First-principles data

Compound & Space group & Theory & Cell volume per atom [Å³ per atom] & experiment \\
\hline
VFe$_3$Pt$_{12}$ & P4/mmm & DFT-r2SCAN & 14.7 & - \\
MnRh6Pd & P4/mmm & DFT-r2SCAN & 13.8 & - \\
SrYRh$_6$B$_4$ & Pmmm & DFT-r2SCAN & 13.3 & - \\
Ni$_2$PdZn$_8$ & Cmmm & DFT-r2SCAN & 13.7 & - \\
Co$_2$SnTa$_4$Se$_{12}$ & C2/m & r2SCAN+rVV10 & 22.4 & - \\
CeAgCd2 & Fm-3m & DFT-r2SCAN & 23.4 & - \\
Ca2BN & C2/m & r2SCAN+rVV10 & 19.6 & - \\
BaIrO$_3$ & C2/c & DFT-r2SCAN & 13.7 & BaIrO3 (Pm-3m): volume = 13.79 Å³/atom (diffraction) \\